Computed values

Task: estimate the r2SCAN+rVV10 result for MgTi3N4 [I4/mmm, no. 139].
Answer: volume 9.4 Å³/atom

In the lab, RuZn3 (I4/mmm) shows a volume of 13.80 Å³/atom (293 K, diffraction).
Task: estimate the r²SCAN result for RuZn3 [I4/mmm, no. 139].
Answer: volume 13.5 Å³/atom

Q: What does r2SCAN+U+rVV10 give for AgVI3 [R-3, no. 148]?
A: The volume is 32.0 Å³/atom.

Task: estimate the r²SCAN result for Cu3NbSe4 [I-42m, no. 121].
Answer: volume 21.8 Å³/atom